Q: What does r2SCAN meta-GGA give for the (101) surface of MgBeGa (Pnma)?
A: The work function is 3.6 eV.

Measurements on HfGeTe (P4/nmm) find a density of 9.88 g/cm³ (tetragonal, X-ray density).
Q: What does DFT (PBEsol) give for HfGeTe (P4/nmm)?
A: The density is 10.12 g/cm³ and the states at Fermi level is 0.16 per eV per atom.

Q: What does r2SCAN+U give for NiAlCrO$_{4}$ (#74)?
A: The shear modulus is 86 GPa and the Young's modulus is 224 GPa.

Q: What does r2SCAN meta-GGA give for La$_{2}$YScO$_{6}$ (#14)?
A: The bulk modulus is 154 GPa.

Q: What does r2SCAN meta-GGA give for Ca$_{17}$AgMo$_{5}$TcO$_{36}$ (#1)?
A: The volume is 14 Å³ per atom.

Task: estimate the r2SCAN+U result for Cu$_{2}$Mn$_{3}$O$_{8}$ (#12).
Answer: shear modulus 75 GPa and Young's modulus 195 GPa

Q: What does r2SCAN meta-GGA give for NpOTe (#129)?
A: The formation energy is -2.5 eV per atom.

Q: What does r2SCAN meta-GGA give for Cu$_{2}$ZnMo$_{2}$O$_{8}$ (#14)?
A: The density is 4.79 g/cm³ and the cohesive energy is 4.95 eV/atom.

Q: What does r2SCAN meta-GGA give for a (01$\bar{1}$1) slab of Na$_{3}$Ti$_{8}$N$_{12}$ (#164)?
A: The surface energy is 0.9 J/m².

Q: What does HSEsol give for SrZnOTe (P63mc)?
A: The calculated least direct gap is 2.85 eV, the calculated band gap with spin-orbit coupling is 2.55 eV, the density is 5.40 g/cm³ and the energy above competing phases is 11 meV/atom.

Task: estimate the r2SCAN meta-GGA result for NaLi$_{2}$In$_{4}$Rh$_{5}$F$_{30}$ (#147).
Answer: density 4.92 g/cm³, energy above competing phases 14 meV/atom and cohesive energy 3.98 eV/atom

Q: What does r2SCAN+U+rVV10 give for RbGd$_{2}$CuO$_{4}$ (#164)?
A: The formation energy is -2.8 eV per atom.

Q: What does r2SCAN+rVV10 give for Cu$_{2}$CdSnTe$_{3}$S (#8)?
A: The net magnetic moment is 0.0 μB per atom.

Q: What does a learned potential (on structures that it relaxed and DFT didn't) give for rhombohedral LaCuO$_{3}$ (ion: O, by: vacancy, directions: 3)?
A: The migration barrier for O by vacancies in all three directions, by a learned potential is 0.70 eV.

Q: What does r2SCAN meta-GGA give for HfPd$_{4}$PtAu$_{4}$ (#65)?
A: The formation energy is -0.5 eV per atom.

Task: estimate the r2SCAN meta-GGA result for an isolated O solute atom in Y$_{2}$ZrN$_{3}$ (#164).
Answer: heat of solution of O on N's site -6.44 eV, heat of solution of O on N's site at saturation 0.13 eV and change of volume by one atom of O on N's site -1.5 Å³

Q: What does r2SCAN meta-GGA give for Na6Li16Au7 (Fm-3m)?
A: The volume is 19 Å³ per atom.

Task: estimate the RPBE result for a (001) slab of LaFe$_{2}$P$_{2}$ (#139).
Answer: adsorption energy of H by RPBE -0.31 eV, adsorption energy of N by RPBE -0.80 eV and adsorption energy of H less that of N by RPBE 0.49 eV

Task: estimate the a calculation of effective masses (r2SCAN on HSE06's structure, without spin-orbit coupling) result for La$_{2}$(CN$_{2}$)$_{3}$ (#167).
Answer: density-of-states mass of the electrons 1.41 mₑ, density-of-states mass of the holes 13.86 mₑ, mean hole mass 3.33 mₑ, electrons' least distance to the next band, among the states near their edge 0.05 eV, electron mass in the lightest direction 1.19 mₑ and electron mass in the heaviest direction 1.58 mₑ

Q: What does r2SCAN+rVV10 give for a (102) slab of LiBa$_{4}$BiTe$_{3}$ (#62)?
A: The ionization potential is 3.7 eV.

Task: estimate the r2SCAN meta-GGA result for Ca$_{3}$Y$_{2}$S$_{6}$ (#12).
Answer: calculated band gap 2.5 eV

Task: estimate the HSE06 hybrid DFT result for PtN2 (Pa-3).
Answer: calculated band gap 2.5 eV

Task: estimate the HSEsol result for Ag$_{16}$ZnIn$_{15}$Se$_{16}$S$_{15}$At (#1).
Answer: density 5.55 g/cm³ and energy above competing phases 18 meV/atom

Q: What does r2SCAN meta-GGA give for LiCu$_{6}$O$_{8}$ (#7)?
A: The net magnetic moment is 0.0 μB per atom.

Task: estimate the r2SCAN+D4 result for BiAsO3 (P21/c).
Answer: volume 17 Å³ per atom

Task: estimate the r2SCAN+rVV10 result for the (311) face of Cs8I6Pd (I4/mmm).
Answer: surface energy 0.2 J/m²

Measurements on Mg3Al2Si3O12 (Ia-3d) find a band gap of 8.7 eV (pyrope, 300 K, normal-incidence specular reflectance).
Q: What does r2SCAN meta-GGA give for pyrope (Mg$_{3}$Al$_{2}$Si$_{3}$O$_{12}$)?
A: The calculated band gap is 6.0 eV.

In the lab, CaV2O6 (C2/m) shows a bulk modulus of 49.1 GPa (powder, high-pressure synchrotron X-ray diffraction).
Task: estimate the r2SCAN meta-GGA result for CaV$_{2}$O$_{6}$ (#60).
Answer: bulk modulus 111 GPa

In the lab, BaSiF6 (R-3m) shows a density of 4.279 g/cm³ (listed as specific gravity).
Q: What does r2SCAN+rVV10 give for BaSiF$_{6}$ (#166)?
A: The density is 4.53 g/cm³, the energy above competing phases is -183 meV/atom and the cohesive energy is 5.44 eV/atom.

Task: estimate the r2SCAN+rVV10 result for CsAlTaSi$_{2}$N$_{5}$ (#156).
Answer: net magnetic moment 0.0 μB per atom

Task: estimate the r2SCAN+U result for Ba6Cm2Mo3O18 (P-1) (remark: the magnetic order is undecided).
Answer: largest atomic moment 6.25 μB, magnetisation 0.36 T and lead of parallel spins over the best other order 0.0 meV per magnetic atom

Task: estimate the r2SCAN meta-GGA result for Pt4Cu (I4/m).
Answer: density 19.16 g/cm³, energy above competing phases 32 meV/atom, cohesive energy 5.41 eV/atom and states at Fermi level 1.30 per eV per atom